Computed values

PBE+U gives Gd2Pt7SiP3 (space group I-4m2) a lattice constant a of 4.124 Å and a lattice constant c of 26.35 Å.
DFT-r2SCAN predicts that HfNb2O8Zr (space group Amm2) (-1% biaxial strain in the (001) plane) has a lattice constant a of 3.530 Å, a lattice constant b of 7.056 Å, a lattice constant c of 10.28 Å, a density of 7.565 g/cm³, a mean distance to the nearest neighbour of 2.036 Å and a shortest distance from Hf to its first shell of neighbours of 2.036 Å.
When AlCuSe4Si (tetragonal) is measured, the density is 4.23 g/cm³. DFT-PBE gives AlCuSe4Si (space group I-4) a lattice constant a of 5.519 Å, a lattice constant c of 10.71 Å, a density of 4.425 g/cm³ and a mean distance to the nearest neighbour of 2.357 Å.
DFT-PBEsol gives C3Ge2NbSi4 (space group P3m1) (at 6 GPa) a lattice constant a of 2.987 Å, a lattice constant c of 16.97 Å, a density of 4.895 g/cm³, a mean distance to the nearest neighbour of 2.048 Å, a shortest distance from C to its first shell of neighbours of 1.824 Å and a longest distance from C to its first shell of neighbours of 1.905 Å.
DFT-PBE predicts that CdO5Sn2 (space group Cmcm) (-3% biaxial strain in the (001) plane) has a lattice constant a of 3.860 Å, a lattice constant b of 10.53 Å, a lattice constant c of 11.16 Å, a density of 6.292 g/cm³, a mean distance to the nearest neighbour of 2.043 Å and a shortest distance from Cd to its first shell of neighbours of 2.147 Å.
Experiment gives Bi2Se3 (Pnma) a = 11.83, b = 4.09, c = 11.62 Å (diffraction, on the paper's own axes). Experiment gives unstrained Bi2Se3 (paraguanajuatite, R-3m) a density of 7.68 g/cm³ (single crystal). PBE+D3(BJ) predicts that Bi2Se3 (space group Pnma) (-4.5% biaxial strain in the (010) plane) has a lattice constant a of 11.12 Å, a lattice constant b of 4.283 Å, a lattice constant c of 10.91 Å, a density of 8.373 g/cm³, a mean distance to the nearest neighbour of 2.817 Å and a shortest distance from Bi to its first shell of neighbours of 2.758 Å.
PBE+D3(BJ) gives W2MoS6 (space group Cm) (+2.4% biaxial strain in the (001) plane) a lattice constant a of 12.47 Å, a lattice constant b of 3.232 Å, a lattice constant c of 9.484 Å, a density of 6.714 g/cm³, a mean distance to the nearest neighbour of 2.399 Å and a shortest distance from W to its first shell of neighbours of 2.392 Å.
DFT-PBE predicts that PbS6SnTi2 (space group P4/mmm) has a lattice constant a of 4.759 Å, a lattice constant c of 9.514 Å, a density of 4.731 g/cm³ and a mean distance to the nearest neighbour of 2.572 Å.
DFT-PBE gives GeSi (space group R3) a lattice constant a of 9.723 Å, a lattice constant c of 5.795 Å, a density of 4.230 g/cm³, a mean distance to the nearest neighbour of 2.434 Å and a shortest distance from Si to another atom of 2.426 Å.
PBE+D3(BJ) predicts that CaCdI4 (space group P2/m) has a lattice constant a of 6.901 Å, a lattice constant b of 4.324 Å, a lattice constant c of 7.509 Å, a density of 4.892 g/cm³, a mean distance to the nearest neighbour of 3.037 Å and a β of the conventional cell of 90.32 °.
DFT-PBEsol gives InAlN2 (space group P3m1) (+1.5% uniaxial strain along [0001]) a lattice constant a of 3.305 Å, a lattice constant c of 16.50 Å, a density of 5.421 g/cm³, a mean distance to the nearest neighbour of 1.986 Å, a shortest distance from Al to its first shell of neighbours of 1.883 Å and a longest distance from Al to its first shell of neighbours of 1.990 Å.
DFT-PBE predicts that GeIrPtSi (space group Pm) (+1.2% biaxial strain in the (001) plane) has a lattice constant a of 5.593 Å, a lattice constant b of 3.678 Å, a lattice constant c of 6.149 Å, a density of 12.81 g/cm³, a mean distance to the nearest neighbour of 2.449 Å and a shortest distance from Si to its first shell of neighbours of 2.405 Å.
DFT-PBEsol gives Hg4Sb (space group R-3m) (at 1.5 GPa) a lattice constant a of 3.340 Å, a lattice constant c of 36.41 Å, a density of 13.09 g/cm³, a mean distance to the nearest neighbour of 3.070 Å, a shortest distance from Sb to its first shell of neighbours of 3.189 Å and a longest distance from Sb to its first shell of neighbours of 3.340 Å.
Experimentally, CdCu2SnTe4 (tetragonal, I-42m) at ambient pressure has a = 6.198, c = 12.256 Å and a density of 6.1318 g/cm³ (calculated from lattice parameters, X-ray diffraction). DFT-PBEsol gives stannite CdCu2SnTe4 (at 1 GPa) a lattice constant a of 6.162 Å, a lattice constant c of 12.20 Å, a density of 6.227 g/cm³, a mean distance to the nearest neighbour of 2.602 Å, a shortest distance from Te to its first shell of neighbours of 2.538 Å and a longest distance from Te to its first shell of neighbours of 2.796 Å.
DFT-PBEsol predicts that Hf2TiNbN4 (space group Pmmm) (-2% biaxial strain in the (100) plane) has a lattice constant a of 3.156 Å, a lattice constant b of 4.317 Å, a lattice constant c of 6.125 Å, a density of 11.02 g/cm³, a mean distance to the nearest neighbour of 2.157 Å and a shortest distance from N to its first shell of neighbours of 2.154 Å.
DFT-PBE predicts that SnCSi6 (space group R3m) (+1.5% biaxial strain in the (0001) plane) has a lattice constant a of 7.635 Å, a lattice constant c of 9.273 Å, a density of 3.185 g/cm³, a mean distance to the nearest neighbour of 2.191 Å, a shortest distance from C to its first shell of neighbours of 2.048 Å and a longest distance from C to its first shell of neighbours of 2.048 Å.
DFT-PBEsol predicts that Al3As2Ga3N4 (space group Amm2) (at 20 GPa) has a lattice constant a of 3.960 Å, a lattice constant b of 2.988 Å, a lattice constant c of 25.52 Å, a density of 5.455 g/cm³, a mean distance to the nearest neighbour of 1.955 Å and a shortest distance from As to its first shell of neighbours of 2.323 Å.
DFT-PBEsol predicts that MnNF (space group Pmn21) (-1% uniaxial strain along [001]) has a lattice constant a of 2.857 Å, a lattice constant b of 9.649 Å, a lattice constant c of 4.550 Å, a density of 4.657 g/cm³, a mean distance to the nearest neighbour of 1.844 Å and a shortest distance from F to its first shell of neighbours of 1.946 Å.
DFT-PBEsol gives C5HfTa4 (space group R-3m) (+1% biaxial strain in the (0001) plane) a lattice constant a of 3.194 Å, a lattice constant c of 38.42 Å, a density of 14.12 g/cm³, a mean distance to the nearest neighbour of 2.237 Å, a shortest distance from C to its first shell of neighbours of 2.224 Å and a longest distance from C to its first shell of neighbours of 2.286 Å.
DFT-r2SCAN gives InN6Sc4Y (space group Cm) (-4.5% uniaxial strain along [010]) a lattice constant a of 10.42 Å, a lattice constant b of 4.405 Å, a lattice constant c of 6.609 Å, a density of 5.400 g/cm³, a mean distance to the nearest neighbour of 2.201 Å and a shortest distance from N to its first shell of neighbours of 2.186 Å.
DFT-PBE predicts that Cl3Cs2Rb (space group I4/mmm) has a lattice constant a of 4.930 Å, a lattice constant c of 20.85 Å, a density of 3.000 g/cm³ and a mean distance to the nearest neighbour of 3.419 Å.
DFT-PBE predicts that CNi4Y (space group P6/mmm) has a lattice constant a of 5.003 Å and a lattice constant c of 6.753 Å.
r²SCAN+D3(BJ) predicts that O2SnZn (space group Pm) (at 8 GPa) has a lattice constant a of 4.600 Å, a lattice constant b of 3.197 Å, a lattice constant c of 10.81 Å, a density of 6.800 g/cm³, a mean distance to the nearest neighbour of 2.035 Å and a shortest distance from Zn to its first shell of neighbours of 1.971 Å.
DFT-PBEsol predicts that B2GaN4Sc (space group P-42m) has a lattice constant a of 3.999 Å, a lattice constant c of 4.457 Å, a density of 4.481 g/cm³, a mean distance to the nearest neighbour of 1.729 Å, a shortest distance from N to its first shell of neighbours of 1.646 Å and a longest distance from N to its first shell of neighbours of 1.646 Å.